When Ga substituting for Zn (site 2 of 5) in MgZn5Te6 in P3m1 (1 in 15) is calculated with DFT-HSE06 (remark: doubtful), the calculated widest gap near the Fermi level is 1.449 eV.
We ran DFT-r2SCAN on a neutral Hg vacancy (site 2 of 3) in HgZnTe2 in P1 (24-atom cell) and found that its calculated widest gap near the Fermi level is 0.816 eV and its calculated gap between filled and empty levels is 0.000 eV.
When O<sub>N</sub> (next to 3 In and 3 Sc) in InScN<sub>2</sub> in C2/c (1 in 16) is calculated with r2SCAN+D3(BJ), the calculated widest gap near the Fermi level is 2.111 eV and the calculated gap between filled and empty levels is 0.000 eV.
When Sn substituting for As (site 1 of 5) in In4Al3P2As5 in Cm (1 in 15) is calculated with DFT-HSE06, the calculated widest gap near the Fermi level is 1.009 eV and the calculated gap between filled and empty levels is 0.000 eV.
We ran RS-DDH on neutral Zn<sub>i</sub> in InZnMoF<sub>6</sub> in P312 (27-atom cell) and found that its calculated widest gap near the Fermi level is 3.943 eV, its calculated gap between filled and empty levels is 3.943 eV, its net spin moment of the cell is 9 μB and its largest spin moment on one atom is 1.991 μB.
When neutral P<sub>In</sub> in In<sub>2</sub>RaP<sub>2</sub> in P6<sub>3</sub>/mmc (30-atom cell) is calculated with DFT-HSE06, the calculated widest gap near the Fermi level is 0.580 eV and the calculated gap between filled and empty levels is 0.580 eV.
When a neutral Zn vacancy (site 1 of 3) in 6H-ZnS in P63mc (36-atom cell) is calculated with DFT-HSE06 (remark: doubtful: the moment doesn't fit the electron count, so bands are partly filled on this k-mesh), the calculated widest gap near the Fermi level is 2.899 eV, the calculated gap between filled and empty levels is 0.000 eV, the net spin moment of the cell is 0.998 μB and the largest spin moment on one atom is 0.294 μB. When undoped ZnS (6H, P63mc) is measured, the band gap is 3.84 eV.
When As substituting for Cu in Cu2ZnSiSe4 in Pmn21 (1 in 8) is calculated with DD-r2SCANH, the calculated widest gap near the Fermi level is 1.596 eV and the calculated gap between filled and empty levels is 1.596 eV. In experiments on Cu2ZnSiSe4 (Pmn21), the band gap is 2.35 eV (roughly, a direct gap, at room temperature, by electrolyte electroreflectance, on a single crystal).
We ran mTASK on neutral V<sub>Pd</sub> in palladium(II) oxide chloride (Pd<sub>2</sub>OCl<sub>2</sub>) in I4<sub>1</sub>/amd (30-atom cell) and found that its calculated widest gap near the Fermi level is 0.653 eV and its calculated gap between filled and empty levels is 0.000 eV.
We ran DFT-HSE06 on As<sub>S</sub> in pyrite-type cobalt phosphosulphide (1 in 8) and found that its calculated widest gap near the Fermi level is 1.677 eV and its calculated gap between filled and empty levels is 0.000 eV. In the lab, undoped CoPS (pyrite-type derivative, tetragonal) shows a band gap of 0.4 eV (298 K).
We ran DD-RSH-CAM on W<sub>Ge</sub> in chalcopyrite-type zinc germanium diphosphide (1 in 10) (remark: doubtful) and found that its calculated widest gap near the Fermi level is 0.855 eV. When undoped ZnGeP2 (I-42d) is measured, the band gap is 2.0 eV (single crystal, absorption edge and electroreflectance).
When S<sub>O</sub> (next to 1 Bi and 2 Mg) in Bi<sub>2</sub>MgO<sub>4</sub> in C2/m (1 in 16) is calculated with DFT-HSE06, the calculated widest gap near the Fermi level is 2.868 eV and the calculated gap between filled and empty levels is 2.868 eV.
When GaCdSbSe in R3m is calculated with DFT-HSE06, the calculated widest gap near the Fermi level is 0.953 eV and the calculated gap between filled and empty levels is 0.953 eV.
We ran evGW0@PBEsol on neutral Br<sub>La</sub> in La<sub>2</sub>GeBr<sub>2</sub> in P-3m1 (35-atom cell) and found that its calculated widest gap near the Fermi level is 0.567 eV and its calculated gap between filled and empty levels is 0.567 eV.
When P<sub>O</sub> (site 2 of 3) in thortveitite-type scandium digermanate (1 in 21) is calculated with DFT-r2SCAN (remark: doubtful), the calculated widest gap near the Fermi level is 1.843 eV.
We ran DFT-HSE06 on Se<sub>Br</sub> in PdTl<sub>2</sub>Cl<sub>3</sub>Br in Amm2 (1 in 4) (remark: doubtful) and found that its calculated widest gap near the Fermi level is 0.942 eV.
When Br<sub>Te</sub> in CdAg<sub>2</sub>SiS<sub>3</sub>Te in Cm (1 in 4) is calculated with DFT-HSE06, the calculated widest gap near the Fermi level is 1.243 eV and the calculated gap between filled and empty levels is 0.000 eV.
We ran DFT-PBEsol on Li<sub>B</sub> (5-fold site) in magnesium tetraboride (MgB<sub>4</sub>) in Pnma (1 in 32) and found that its calculated widest gap near the Fermi level is 0.205 eV and its calculated gap between filled and empty levels is 0.000 eV.
We ran CAM-B3LYP on neutral v<sub>O</sub> (site 1 of 4) in Na<sub>2</sub>SVO<sub>4</sub>F<sub>3</sub> in P-1 (44-atom cell) (remark: doubtful) and found that its calculated widest gap near the Fermi level is 6.804 eV.
We ran GW (G0W0 from r2SCAN) on Se<sub>Te</sub> (next to 6 Pb) in SnPb<sub>2</sub>STe<sub>2</sub> in P3m1 (1 in 8) (remark: doubtful: the cells may differ in a second way, such as a distortion that only some of them made, so their differences needn't come from the stated change) and found that its calculated widest gap near the Fermi level is 0.484 eV and its calculated gap between filled and empty levels is 0.484 eV.
When MoWS<sub>2</sub>Te<sub>2</sub> in Pm is calculated with GW (G0W0 from r2SCAN), the calculated widest gap near the Fermi level is 0.965 eV and the calculated gap between filled and empty levels is 0.965 eV.
When neutral V<sub>Ca</sub> in CuMg<sub>2</sub>Ca<sub>2</sub>P<sub>3</sub> in P6<sub>3</sub>/mmc (48-atom cell) is calculated with DFT-r2SCAN, the calculated widest gap near the Fermi level is 0.581 eV and the calculated gap between filled and empty levels is 0.000 eV.
We ran DFT-r2SCAN on neutral Rb<sub>Au</sub> in AuMgRbTe<sub>2</sub> in C2/m (30-atom cell) and found that its calculated widest gap near the Fermi level is 2.114 eV and its calculated gap between filled and empty levels is 2.114 eV.
We ran DD-r2SCANH on BiYCl<sub>6</sub> in C2 and found that its calculated widest gap near the Fermi level is 6.431 eV and its calculated gap between filled and empty levels is 6.431 eV.
We ran DFT-HSE06 on Rh<sub>Mg</sub> in zinc blende magnesium selenide (6.25% Rh) and found that its calculated widest gap near the Fermi level is 2.257 eV, its calculated gap between filled and empty levels is 2.257 eV, its net spin moment of the cell is 3 μB and its largest spin moment on one atom is 1.939 μB. In the lab, undoped MgSe (zincblende, F-43m) shows a band gap of 4.0 eV.
When Cs2US4 in I4/mmm is calculated with M05, the calculated widest gap near the Fermi level is 2.610 eV and the calculated gap between filled and empty levels is 2.610 eV.
We ran HISS on Lu<sub>Y</sub> in yttrium vanadate (YVO<sub>4</sub>) in I4<sub>1</sub>/amd (1 in 6) and found that its calculated widest gap near the Fermi level is 5.309 eV and its calculated gap between filled and empty levels is 5.309 eV. Measurements on undoped YVO4 (I41/amd) find a band gap of 3.5 eV.
We ran r2SCAN+rVV10 on Au<sub>Co</sub> in CoAgRb<sub>2</sub>Cl<sub>6</sub> in Fm-3m (1 in 4) (remark: doubtful: the moment doesn't fit the electron count, so bands are partly filled on this k-mesh) and found that its calculated widest gap near the Fermi level is 0.264 eV and its calculated gap between filled and empty levels is 0.000 eV.
When a neutral Cr vacancy in RbCrC2O6 in R-3 (40-atom cell) is calculated with DFT (LDA), the calculated widest gap near the Fermi level is 1.157 eV and the calculated gap between filled and empty levels is 0.000 eV.
When Y<sub>Ti</sub> in baddeleyite-type titanium(IV) oxide (25% Y) is calculated with HSEsol (remark: doubtful), the calculated widest gap near the Fermi level is 2.357 eV. Experiment gives undoped TiO2 (anatase, I41/amd) a band gap of 3.2 eV.
We ran r2SCAN+D3(BJ) on Ge<sub>Ga</sub> (next to 4 Sb) in Ga<sub>5</sub>PSb<sub>4</sub> in I-4 (1 in 20) and found that its calculated widest gap near the Fermi level is 0.624 eV and its calculated gap between filled and empty levels is 0.000 eV.
We ran DFT-r2SCAN on neutral V<sub>As</sub> (3-fold site) in diarsenic triselenide (As<sub>2</sub>Se<sub>3</sub>) in C2/m (30-atom cell) (remark: doubtful: the cell's symmetry or starting geometry may have kept it from a lower structure) and found that its calculated widest gap near the Fermi level is 0.784 eV and its calculated gap between filled and empty levels is 0.000 eV. When undoped As2Se3 (amorphous) is measured, the optical gap is 1.7 eV (optical absorption edge).